DFT results

According to rMS-RPBEl, intermetallic Sr3Mg4La (P4/mmm) has a theoretical E_gap of 0.00 eV. At the HSE level, niobium silicide (Nb3Si2) (P4/mbm) (ε_biax = +1.6% in the (100) plane) shows a theoretical E_gap of 0.00 eV. According to GGA-PBEsol, Ruddlesden-Popper Sr2TiO4 (I4/mmm) (ε_biax = +1.5% in the (001) plane) has a strain perpendicular to the (001) plane of -0.968 %. At the PET-OMat-S (machine-learned potential) level, niobium vanadium boride (NbVB2) (P21/m) (P21/m site ordering, fraction of unlike pairs = 60%) shows an E − E(Amm2 ordering) of 18.93 meV per atom. According to GGA-PBEsol, intermetallic ScFeAl2 (Cmcm) (treated as non-magnetic) has a lattice parameter along the a axis of 3.810 Å, a lattice parameter b of 9.355 Å, a lattice constant c of 7.022 Å, a calculated density of 4.107 g/cm^3 and a ⟨dNN⟩ of 2.500 Å. At the vdW-DF3-opt2 level, TlCdSbBr6 (P312) shows a me* of 0.98 m₀. At the optB86b-vdW level, Ti4AuC2As (P-6m2) shows a density of electronic states g(E) within roughly 0.2 eV on either side of the Fermi level of 0.748 states/eV per atom. At the HSE12s level, scandium uranium copper silicide (ScU3Cu8Si8) (I4mm) shows a density of electronic states g(E) within roughly 0.4 eV on either side of the Fermi level of 0.233 states/eV per atom, a spin polarization around the Fermi energy of 3.11 % and a maximum local spin moment of 1.985 Bohr magnetons. According to M05, AlGeNO2 (Imma) has a theoretical E_gap of 1.91 eV. According to HSE, intermetallic ZrRhAl5 (P4/mmm) has a heat of formation of -0.76 eV/atom. In experiments on unstrained TiPt8 (I4/mmm), the volume is 14.96 Å³/atom (diffraction). At the PET-MAD-S 1.6 (machine-learned potential) level, TiPt8 (I4/mmm) (-2% uniaxial strain along [110]) shows a volume per atom of 15.1 A^3/atom. At the r2SCAN+D3(BJ) level, SbS2 (C2/m) shows a volume per atom of 23.1 A^3/atom. At the optB88-vdW level, chromium palladium telluride (Cr2PdTe6) (P-31m) (uniaxial strain ∥ [11-20]: +1%) shows a density of electronic states g(E) within roughly 0.2 eV on either side of the Fermi level of 0.438 states/eV per atom, a spin polarization around the Fermi energy of 33.42 % and a maximum local spin moment of 2.739 Bohr magnetons. At the r²SCAN level, zirconium nickel gallium antimonide (Zr2Ni4GaSb) (P-3m1) (uniaxial strain ∥ [1-100]: -2%) shows a lattice parameter along the a axis of 4.079 Å, a lattice constant c of 8.228 Å, a calculated density of 8.411 g/cm^3, a ⟨dNN⟩ of 2.512 Å, a smallest first-neighbour distance of antimony of 2.503 Å and a longest Sb–X distance (X = first-shell neighbor) of 2.518 Å. As measured, Mg2SiO4 (Pnma) has a volume of 10.37 Å³/atom (diffraction). At the MACE-MPA-0 (machine-learned potential) level, Mg2SiO4 (I4/mmm) shows a volume per atom of 9.4 A^3/atom. At the SevenNet-0 (machine-learned potential) level, Cd3Hg2S3Te2 (I-4m2) (uniaxial strain ∥ [001]: +2.4%) shows a strain energy per atom of 1.197 meV per atom and an axial stress under uniaxial loading (tensile positive) of 0.547 GPa.